First-principles data

MoSe2 (space group P-6m2), at 1 GPa / rev-vdW-DF2 / CBM effective mass 0.62 m_0 [measured: MoSe2 (1H monolayer, P63/mmc): electron mass = 0.8 m_e (monolayer, temperature dependence of Shubnikov-de Haas oscillation amplitude)]
HgZn4S2Te3 (space group Cm), -2.25% biaxial strain in the (001) plane / PBEsol / CBM effective mass 0.08 m_0
thiourea (CH4N2S) phase VI, at 4 GPa / rVV10 / CBM effective mass 1.67 m_0
ZnPb4S4Se (space group P1) / N12 (remark: doubtful) / CBM effective mass 0.27 m_0